First-principles data

formula, space group, observed, theory, volume [Å³ per atom]
AcCrO4Br, C2/m, -, r²SCAN, 20.0
Cu2MgBr4 (copper magnesium bromide), "I-42m, tetragonal", -, r2SCAN+rVV10, 25.3
K2U2O7, Imma, K2U2O7 (P21): volume = 15.93 Å³/atom (diffraction), r²SCAN, 17.0
intermetallic Ba3Sr2Pd2, "C2/m, monoclinic", -, r²SCAN, 42.3
intermetallic Mg8GaSn2, "C2/m, monoclinic", -, r²SCAN, 22.3
K4NaCe3S8, R-3m, -, r2SCAN+rVV10, 26.8
Cs2TiI2Cl4, I4/mmm, -, r2SCAN+rVV10, 33.3
Rb2LiZnF6 (rubidium lithium zinc fluoride), "R-3m, rhombohedral", -, r²SCAN, 14.1
C13H13NO5, "Pc, monoclinic", -, r2SCAN+rVV10, 9.2
MnCr2RuO8 (manganese chromium ruthenium oxide), "Cmmm, orthorhombic", -, r2SCAN+U, 9.8
CuFe3(PO4)4, Pm, -, r2SCAN+U, 11.3
NaCaRuCl6 (sodium calcium ruthenium chloride), "P-31c, trigonal", -, r2SCAN+rVV10, 24.2
intermetallic BaPt2Zn3, "C2/m, monoclinic", -, r²SCAN, 20.5
CuPdO2 (copper palladium oxide), "Pmna, orthorhombic", -, r²SCAN, 11.6
intermetallic Ag4Au5Bi, "P4/mmm, tetragonal", -, r²SCAN, 18.8
BaAuNpO6 (barium gold neptunium oxide), "C2, monoclinic", -, r²SCAN, 17.4
Ag4I2BrCl, I-42m, -, r2SCAN+rVV10, 28.1
Sr10CoFe4Mo5O30, "P-1, triclinic", -, r2SCAN+U, 12.5
Li3Mg2PdO6 (lithium magnesium palladium oxide), "C2/m, monoclinic", -, r²SCAN, 9.1
Lu3AuO6 (lutetium gold oxide), "P-1, triclinic", -, r²SCAN, 12.9
Mg3Pd12Sb (magnesium palladium antimonide), "P4/mmm, tetragonal", -, r²SCAN, 15.4
HfRh5As, P4/mmm, -, r²SCAN, 15.2
BaCdZn2F8 (barium cadmium zinc fluoride), "P-1, triclinic", -, r²SCAN, 14.7
TiVRu, P3m1, -, r²SCAN, 14.2
intermetallic Lu3Ru2Pd, "P4/mmm, tetragonal", -, r²SCAN, 18.7
intermetallic V11Fe, "Immm, orthorhombic", -, r²SCAN, 13.1
CsIr(PO4)2, "C2/m, monoclinic", -, r²SCAN, 15.3
NaHfO(PO4), "C2/c, monoclinic", -, r²SCAN, 12.6
intermetallic LaPdIn4, "Cmcm, orthorhombic", -, r²SCAN, 24.1
intermetallic HfPd4Au3, "I4/mmm, tetragonal", -, r²SCAN, 16.4
(ClO2)GeF5, "C222_1, orthorhombic", -, r2SCAN+rVV10, 13.2
NbBr3Cl, "C2/m, monoclinic", -, r2SCAN+rVV10, 27.6